{"compound": "LaRu4B4", "space_group": "P42/nmc", "method": "DFT-r2SCAN", "volume per atom [Å³ per atom]": 12.0, "experiment": "LaRu4B4 (P42/n): volume = 12.68 Å³/atom (diffraction)"}
{"compound": "RhAu2LiO4", "space_group": "P2/m, #10", "method": "DFT-r2SCAN", "ρ_calc [g/cm3]": 9.90, "ΔE vs. competing phases [meV atom⁻¹]": 26, "DOS(E_F) [per eV per atom]": 0.42}
{"compound": "CrMnK2O4", "space_group": "I-4, #82", "method": "DFT-r2SCAN", "maximum local magnetic moment [Bohr magnetons]": 3.82, "μ_0M_s [T]": 0.28}
{"compound": "BeNaF3", "space_group": "Pnma, #62", "method": "DFT-HSE06", "theoretical band-gap energy [eV]": 8.77}
{"compound": "Cu4KS4", "space_group": "Imm2, #44", "method": "DFT-r2SCAN", "ρ_calc [g/cm3]": 4.25, "ΔE vs. competing phases [meV atom⁻¹]": 65, "E_coh per atom [eV atom⁻¹]": 3.59, "DOS(E_F) [per eV per atom]": 0.74}
{"compound": "RbNa2CoO4", "space_group": "I-42m", "method": "DFT-PBE", "ρ_calc [g/cm3]": 3.29, "ΔE vs. competing phases [meV atom⁻¹]": -15, "E_coh per atom [eV atom⁻¹]": 3.81}
{"compound": "Au3Na2KSe3", "space_group": "P2_1/m, #11", "method": "DFT-r2SCAN", "theoretical smallest valence-to-conduction band separation at the same k-point [eV]": 2.29}
{"compound": "ReMoB", "space_group": "Fmmm, #69", "method": "DFT-r2SCAN", "theoretical band-gap energy [eV]": 0.00}
{"compound": "BiCsOF2", "space_group": "Pnma, #62", "method": "DFT-r2SCAN", "volume per atom [Å³ per atom]": 21.1}
{"compound": "Tl2CoF5", "space_group": "P4/mmm", "method": "r²SCAN+U", "magnetization M [μ_B/atom]": 0.00}
{"compound": "Co3ZrB2", "space_group": "P6/mmm, #191", "method": "DFT-r2SCAN", "B_0 [GPa]": 264}
{"compound": "α-Ga2O3", "space_group": "R-3c", "method": "an optimally tuned hybrid (PBE-based, with a spin-orbit correction)", "excess of the minimum direct energy gap over E_g as predicted by the optimally tuned hybrid [eV]": 0.24}
{"compound": "MoI3", "space_group": "P-62m, #189", "method": "r²SCAN+rVV10", "volume per atom [Å³ per atom]": 36.0}
{"compound": "Co4MgLi3O8", "space_group": "R-3m, #166", "method": "r²SCAN+U", "remark": "the magnetic order is undecided", "maximum local magnetic moment [Bohr magnetons]": 2.60, "μ_0M_s [T]": 0.26, "magnetic energy difference ΔE = E_other − E_FM (lowest-energy other order) [meV per magnetic atom]": 0.0}
{"compound": "LaNiAc2O6", "space_group": "P2/m", "method": "DFT-r2SCAN", "formation energy per atom [eV atom⁻¹]": -2.97}
{"compound": "TiBa2O4", "space_group": "Fmm2, #42", "system": "start: r²SCAN", "method": "GW (G₀W₀@r²SCAN)", "theoretical band-gap energy [eV]": 4.10}
{"compound": "CuAgF5", "space_group": "C2/c, #15", "method": "DFT-r2SCAN", "theoretical band-gap energy [eV]": 0.68}
{"compound": "MnRbF4", "space_group": "P4/mmm, #123", "method": "r²SCAN+U", "ρ_calc [g/cm3]": 3.72, "ΔE vs. competing phases [meV atom⁻¹]": 41}
{"compound": "Al2GaBO6", "space_group": "Pmn2_1, #31", "method": "DFT-HSE06", "theoretical band-gap energy [eV]": 6.50}
{"compound": "YMgCo4", "space_group": "F-43m", "method": "DFT-r2SCAN", "ρ_calc [g/cm3]": 6.70, "E_coh per atom [eV atom⁻¹]": 4.19, "DOS(E_F) [per eV per atom]": 1.076}
{"compound": "FeF2", "space_group": "Imma, #74", "method": "r²SCAN+U", "ρ_calc [g/cm3]": 2.79, "ΔE vs. competing phases [meV atom⁻¹]": 173, "experiment": "FeF2 (rutile, P42/mnm): density = 4.28 g/cm³"}
{"compound": "Li2V5F12", "space_group": "R-3", "method": "r²SCAN+rVV10", "volume per atom [Å³ per atom]": 11.6}
{"compound": "triple perovskite Ta2NiSr3O9", "method": "r²SCAN+U", "volume per atom [Å³ per atom]": 12.8}
{"compound": "Sn4Nb7Ti5", "space_group": "P2, #3", "method": "DFT-PBE", "ρ_calc [g/cm3]": 7.66, "ΔE vs. competing phases [meV atom⁻¹]": 2, "E_coh per atom [eV atom⁻¹]": 5.72, "DOS(E_F) [per eV per atom]": 1.61}